Computed values

Q: What does r²SCAN with independent particles and HSE06's gap, at long wavelengths give for CdIn2S4 in Fd-3m (on the r2SCAN structure)?
A: The optical index n is 2.49 and the n_max − n_min is 0.000.
In experiments on it, the refractive index is 2.55.

Task: estimate the DFT-PBE result for spinel ZnFe2O4 in Fd-3m (remark: without LO-TO splitting).
Answer: highest-frequency Γ mode without LO–TO splitting 590 cm^-1
When ZnFe2O4 (Fd-3m) is measured, the highest zone-centre phonon is 647 cm⁻¹ (spinel, 300 K, Raman spectroscopy).

Task: estimate the MS2 result for olivine FeLiPO4.
Answer: atomic volume 10 Å³/atom
Experiment gives FeLiPO4 (Pnma) a volume of 10.39 Å³/atom (293 K, diffraction).

Task: estimate the DFT-PBE result for rock-salt BaO.
Answer: static dielectric constant ε0 121
Experimentally, it has a static permittivity of 34 (dielectric measurement up to radio frequencies).